First-principles data

cubic Laves phase CaIr₂ by DFT-LDA -> volume 17.1 Å³/atom
AlBNP [R3m] by PBE+D3(BJ) -> bulk modulus 172 GPa
Hf₄SiGe₃S₄ [I4̄2m] by GGA-PBEsol -> shear modulus (Hill average) 94.03 GPa, Young's modulus (Hill average) 231.0 GPa, highest zone-centre vibration of the computed cell 345.5 cm⁻¹, energy of mixing from HfSiS and HfGeS in the P4/nmm structure 2.468 meV/atom, Poisson's ratio (Hill average) 0.229, longitudinal speed of sound in a polycrystal 5.439 km/s
In4Sb3N [P-43m] by GGA-PBEsol (remark: doubtful) -> density of states within about 0.4 eV of the Fermi level 0.349 states/eV per atom
TaRuRhAl [P4mm] by rev-vdW-DF2 -> density of states within about 0.2 eV of the Fermi level 0.600 states/eV per atom, mean Fermi velocity 4.328 10⁵ m/s
CaAuSb [F4̄3m] by PET-OMAD-S (machine-learned potential) -> longitudinal speed of sound in a polycrystal 3.625 km/s, transverse speed of sound in a polycrystal 2.001 km/s, elastic Debye temperature 226.7 K
B2 RuGa, at a pressure of 3 GPa by r²SCAN -> volume 13.3 Å³/atom; vs experiment: RuGa (Pm-3m) at ambient pressure: volume 13.64 Å³/atom (diffraction)
SnSi₃ [P4̄m2], -1.6% strain applied along the [100] axis by GGA-PBEsol -> shear modulus (Hill average) 47.01 GPa, Young's modulus (Hill average) 117.7 GPa, energy relative to the unstrained cell 2.414 meV/atom, uniaxial stress, positive in tension -2.139 GPa, Poisson's ratio (Hill average) 0.252, longitudinal speed of sound in a polycrystal 6.219 km/s
zinc-blende AlP, ε = +2.4% along [001], all other strain components zero by HSE06@PBE -> calculated smallest direct gap 3.891 eV; vs experiment: unstrained AlP (zincblende, F-43m): smallest direct gap 3.63 eV (at zone centre, extrapolated to 0 K)
MgZnO₂ [P4̄m2], ε_biax = +0.8% in the (100) plane by r²SCAN -> calculated band gap 2.45 eV; vs experiment: Mg0.5Zn0.5O (alloy): band gap 4.5 eV (film)
ferroelectric NaNO₂, applied [010]–[100] shear of +0.75% by GGA-PBEsol -> longitudinal speed of sound in a polycrystal 4.418 km/s, transverse speed of sound in a polycrystal 2.318 km/s, elastic Debye temperature 326.4 K; vs experiment: unstrained NaNO2 (Imm2): Debye temperature 302 K (single crystal, calorimetric, specific heat below about 4 K)
antifluorite Rb₂Se, at a pressure of 1 GPa by GW (G0W0@PBEsol) -> calculated smallest direct gap 3.901 eV